Au2Ti (I4/mmm) was studied in revPBE, where its unit cell dimension a equals 3.483 angstrom and its c equals 8.670 angstrom. Experiment gives it a = 3.419 Å.
EuIr2Si2 (I4/mmm) was studied in revPBE+D3, where its unit cell dimension a equals 4.057 angstrom and its c equals 9.970 angstrom. Measurements on EuIr2Si2 (I4/mmm) find a = 4.074, c = 10.108 Å (diffraction).
Na2O3S (P-3) was studied in HSE06+D3, where its unit cell dimension a equals 5.396 angstrom and its c equals 5.941 angstrom. Measurements on Na2O3S (P-3) find a = 5.45, c = 6.14 Å (G3_2).
Within GGA-PBE, Cl4CuRb2 (Cmce) is found to have a unit cell dimension a of 15.761 angstrom, a unit-cell edge length b of 7.329 angstrom and a c of 7.329 angstrom. Experiment gives it a = 15.534, b = 7.197, c = 7.187 Å (diffraction, on the paper's own axes).
Within r²SCAN, defect chalcopyrite Ga2Se4Zn is found to have a unit cell dimension a of 5.567 angstrom and a c of 10.937 angstrom. Experiment gives Ga2Se4Zn (I-4) a = 5.49, c = 10.9 Å.
orthorhombic BaI2 (Pnma) was studied in GGA-PBEsol, where its unit cell dimension a equals 8.759 angstrom, its unit-cell edge length b equals 5.227 angstrom and its c equals 10.570 angstrom. Experiment gives BaI2 (Pnma) a = 8.922, b = 5.304, c = 10.695 Å (diffraction, on the paper's own axes).
MnP-type NiSi (Pnma) was studied in r2SCAN+D4, where its unit cell dimension a equals 5.088 angstrom, its unit-cell edge length b equals 3.344 angstrom and its c equals 5.534 angstrom. Experimentally, it has a = 5.178, b = 3.331 Å (orthorhombic Pnma, Pnma setting, powder XRD, on the paper's own axes).
Within GGA-PBEsol, Ag2Sc (I4/mmm) is found to have a unit cell dimension a of 3.501 angstrom and a c of 8.811 angstrom. Measurements on it find a = 3.519, c = 8.992 Å (MoSi2 type).
Within MS2, CSnZr2 MAX phase (P6_3/mmc) is found to have a unit cell dimension a of 3.364 angstrom and a c of 14.660 angstrom. Experiment gives CSnZr2 (P63/mmc) a = 3.36, c = 14.6 Å.
Within HSEsol, half-Heusler MnPtSn is found to have a unit cell dimension a of 6.197 angstrom. As measured, it has a = 6.264 Å (polycrystal).
AlGeNa (P4/nmm) was studied in r2SCANh, where its unit cell dimension a equals 4.153 angstrom and its c equals 7.330 angstrom. In experiments on it, a = 4.163, c = 7.415 Å (anti-PbFCl type, tetragonal, XRD).
BaGa4Se7 (Pc) was studied in SCAN, where its unit cell dimension a equals 7.676 angstrom, its unit-cell edge length b equals 6.574 angstrom, its c equals 14.846 angstrom and its angle β between lattice vectors a and c equals 120.97 deg. As measured, it has a = 7.625, b = 6.511, c = 14.702 Å (X-ray diffraction, on the paper's own axes).